DFT results

HSEsol predicts that Ca10Ge16B6O51 (space group Pba2) has a calculated smallest direct band-gap energy Eg,dir of 5.17 eV.
Measurements on Ga4 Se7 Sn1 (Pc) find a band gap of 2.55 eV. G0W0 from r2SCAN, plus r2SCAN's shift by spin-orbit coupling predicts that Ga4 Se7 Sn1 (space group Pc) (using the r2SCAN-rVV10 relaxed structure) has a calculated smallest direct band-gap energy Eg,dir of 3.01 eV.
CAM-B3LYP gives Cs1 Lu7 Se11 (space group Cmce) (using the r2SCAN-rVV10 relaxed structure) a calculated smallest direct band-gap energy Eg,dir of 5.04 eV.
r2SCAN+rVV10 gives pyrite-type MnSe2 (space group Pa-3) a calculated smallest direct band-gap energy Eg,dir of 0.89 eV.
QSGW with the vertex predicts that antifluorite Li2O (at the r2SCAN geometry) has a calculated smallest direct band-gap energy Eg,dir of 9.56 eV.
HSE06+D3 predicts that Cr2 O8 Sr3 (space group R-3m) has a calculated smallest direct band-gap energy Eg,dir of 2.35 eV.
B3LYP gives Li2EuGeS4 (space group I-42m) a calculated smallest direct band-gap energy Eg,dir of 2.51 eV.
In experiments on CdP2 (P43212), the band gap is 2.02 eV (single crystal, 293 K). BLYP gives beta-CdP2 (space group P4_32_12) a calculated smallest direct band-gap energy Eg,dir of 1.44 eV.